Simulation summary

formula; space group; system; theory; remark; result; lab value
Ti2Ni2Zn3(0001) slab; R-3m; 12.4 Å film; DFT-PBEsol; -; D(E) averaged from about 0.2 eV below to about 0.2 eV above EF 0.635 states/eV per atom; -
Mg4ZrNb3N8; R-3m; neutral V_N (next to 3 Mg and 3 Nb), 32-atom cell; optPBE-vdW; -; D(E) averaged from about 0.4 eV below to about 0.4 eV above EF 0.294 states/eV per atom; -
Ru2Co3; C2/m; (100) surface, 10.9 Å film; mBEEF; doubtful: it includes the strain energy of another functional's geometry; specific surface energy 2.69 J m⁻²; -
TaMo3ReS10; Cm; sheet, 1 layer; HSE12s; -; calculated electronic band gap 1.03 eV; -
YZnAsO; R-3m; neutral O interstitial, 32-atom cell; DFT-PBEsol; -; "calculated max. energy gap near EF 0.485 eV; calculated gap between the highest occupied and lowest unoccupied levels 0.485 eV"; undoped YZnAsO (P4/nmm): band gap 1.9 eV (optical)
Pt3Au; Pmmm; -; DFT-HSE06; doubtful: it includes the strain energy of another functional's geometry; ΔEf 0.05 eV per atom; -
BaSrNb4O12 (SBN50); P2/m; -; HSE12s; doubtful: it includes the strain energy of another functional's geometry; BaNb2O6–SrNb2O6 mixing energy (Pbam endmembers as reference) 3.723 meV per atom; -
Y4ZnAl3; P4/mmm; (110) surface, 5.0 Å film; DFT-r2SCAN; doubtful; D(E) averaged from about 0.2 eV below to about 0.2 eV above EF 0.723 states/eV per atom; -
CaMnIn4Se8; R3m; Si_In (6-fold site), 1 in 8; DFT-PBEsol; -; "D(E) averaged from about 0.4 eV below to about 0.4 eV above EF 0.227 states/eV per atom; spin polarization near the Fermi level 21.49 %; net spin magnetic moment per cell 9.382 μ_B; max. atomic spin moment ms 4.160 μ_B"; -
Pt7Ni2(11-20) slab; P-31m; 4.7 Å film; DFT-HSE06; -; calculated electronic band gap 0.00 eV; -
ordered Ga0.25Al0.75N; P21; In_Ga, 1 in 4; DFT-r2SCAN; -; "cell length a 5.449 Å; b lattice parameter 5.069 Å; lattice parameter c 6.292 Å; average distance from the dopant site to its 4 nearest neighbors 2.113 Å; per-atom volume change ΔV/V0 2.049 %"; -
KBa2SbO; C2/m; -; r2SCANh; -; calculated electronic band gap 1.01 eV; -